DFT results

1. rhombohedral Cu₁₅Ca₂Li₂ (R-3m), (10-10) face: r2SCAN meta-GGA work function 3.95 eV
2. tetragonal Cr₄CaC₄ (I4/m): r2SCAN, for the best-conducting or the mean polarisation (remark: above a zero of ε1 at 0.32 eV that is too damped to count) ħω_p of the lowest plasmon (most conductive polarisation or polarisation average) 15.65 eV
3. rhombohedral In₃S₄ (R-3m): optB86b-vdW ΔEf -0.58 eV per atom
4. orthorhombic Pb₃GeS₄ (Pmn2₁), (101) face: r2SCAN+rVV10 specific surface energy 0.40 J m-2
5. Sr2PbO4 (Cmce): HSE06, of the electrons alone, at long wavelengths linear birefringence 0.051, optical index n 1.991
6. AlB2-type ScB₂: r2SCAN meta-GGA attenuation length at a wavelength of 30.4 nm from time-dependent DFT 7.2 nm, attenuation length at a wavelength of 58.4 nm from time-dependent DFT 12.5 nm, TD-DFT reflectivity R at λ = 30.4 nm 3.73 %, TD-DFT reflectivity R at λ = 58.4 nm 19.6 %
7. cubic GaZr₃C (Pm-3m): r2SCAN meta-GGA atomic volume 18.2 Å³/atom
8. orthorhombic Ni₃Fe₅ (Cmmm): r2SCAN meta-GGA shear elastic modulus 77 GPa, modulus of elasticity in tension 202 GPa
9. Cu2InAlSe4 (I-4), (102) surface: r2SCAN meta-GGA specific surface energy 0.50 J m-2
10. orthorhombic Ni₄Ca₃As₄ (Immm): r2SCAN meta-GGA width of the spectral range with hyperbolic behavior 0.00 eV, C* (CIE L*C*h) 5, lightness L* 66, a* (redness/greenness) 5, b* -1, lowest plasma energy Ep over electric-field directions 2.28 eV
11. tetragonal Cd₄TeSeS₂ (I-42m): r2SCAN+rVV10 shear elastic modulus 15 GPa, modulus of elasticity in tension 40 GPa
12. tetragonal MgCu₂GeTe₄ (I-42m): DFT (PBEsol) (remark: with PBEsol standing in) mean ²⁵Mg NMR shielding constant 488.4 ppm
13. orthorhombic Zr₄SiC₂ (Cmcm): r2SCAN with the coupling to phonons r2SCAN electronic specific heat coefficient γ, including any spin-orbit correction 10.83 mJ/(mol K²)
14. rhombohedral ordered PbTe₀.₅Se₀.₅ (R-3m), carriers: holes, per-atom: 0.1: r2SCAN meta-GGA r2SCAN superconducting transition temperature at a doping of 0.1 holes per atom 2.1 K, anisotropic Tc at a doping of 0.1 holes per atom (r2SCAN) 2.3 K, e-ph coupling parameter for 0.1 doped holes per atom using the r²SCAN functional 0.62, r2SCAN logarithmically averaged phonon energy ħω_log at a doping of 0.1 holes per atom 7.4 meV
15. orthorhombic LaScO3 (Pnma): r2SCAN meta-GGA calculated density 5.79 g/cm3, E_hull (compound itself excluded from the hull) -62 meV per atom, E_coh per atom 7.12 eV per atom; vs expt.: density = 5.786 g/cm³ (perovskite, from unit-cell volume)
16. hexagonal TaLiO₂ (P6₃/mmc): r2SCANh (remark: without LO-TO splitting) ω_max(Γ) 706 cm⁻¹
17. cubic Zn₄MgCa (F-43m): r2SCAN meta-GGA atomic volume 17.9 Å³/atom
18. Ba2TiO4 (P21/c), (10-1) surface: r2SCAN+rVV10 specific surface energy 0.84 J m-2
19. orthorhombic ZrHf₂N₄ (Cmcm): r2SCAN meta-GGA high-frequency dielectric constant ε∞ (r2SCAN) 10.78
20. SrCoSi (P4/nmm): r2SCAN meta-GGA net magnetization 0.00 μB/atom
21. AgSb3 (R-3m): r2SCAN+rVV10 shear elastic modulus 25 GPa, modulus of elasticity in tension 66 GPa
22. orthorhombic Y₄BSe₃ (Cmmm): r2SCAN meta-GGA net magnetization 0.00 μB/atom
23. Pb2CrO5 (C2/m): HSE06 hybrid DFT theoretical direct gap Eg^dir 3.01 eV
24. half-Heusler TiPtGe (F-43m): r2SCAN+rVV10 theoretical VBM–CBM gap 1.10 eV
25. trigonal Nb₃Ba₂KO₉ (P-3m1), (01-11) face: r2SCAN meta-GGA specific surface energy 1.14 J m-2
26. tetragonal Sc₂Ba₃O₆ (I4/mmm): r2SCAN meta-GGA ΔEf -3.33 eV per atom
27. orthorhombic VCu₂RbS₄ (Ama2): an optimally tuned hybrid (PBE-based) tuned amount of Fock exchange in the short range 22.8 %, quadratic spread of the Wannier function used to tune the functional 2.23 Å²
28. A15 Nb₃Ge (Pm-3n): r2SCAN meta-GGA atomic volume 17.0 Å³/atom; vs expt.: volume = 17.25 Å³/atom (diffraction)
29. Zn2TeSe (R3m): AMSET without the carriers' screening of phonons (r2SCAN's bands fitted to HSE06's, with spin-orbit coupling) ratio of POP to total scattering rate for electrons in the pristine crystal at T = 900 K 95 %, ratio of the maximum n-type power factor along the best axis to the worst-axis power factor at the same carrier concentration (AMSET, 900 K) 1.3, peak n-type thermoelectric power factor S²σ at 900 K along the most favorable axis, from AMSET 6.1 μW/(cm K²), electrical conductivity at an electron concentration of 10¹⁹ cm⁻³ and 900 K (AMSET) 123 S/cm, electron mobility at n = 10¹⁹ cm⁻³ and 900 K (AMSET) 77 cm²/(V s)
30. Cr3Si-type AlNb₃: r2SCAN meta-GGA calculated density 7.30 g/cm3, E_hull (compound itself excluded from the hull) 38 meV per atom, density of states at the Fermi level 1.65 per eV per atom; vs expt.: density = 7.3 g/cm³ (A15)
31. monoclinic ZnMg₂S₃ (Cc): r2SCAN meta-GGA net magnetization 0.00 μB/atom
32. tetragonal In₄TiMg₂ (I4/mmm): r2SCAN meta-GGA ΔEf -0.17 eV per atom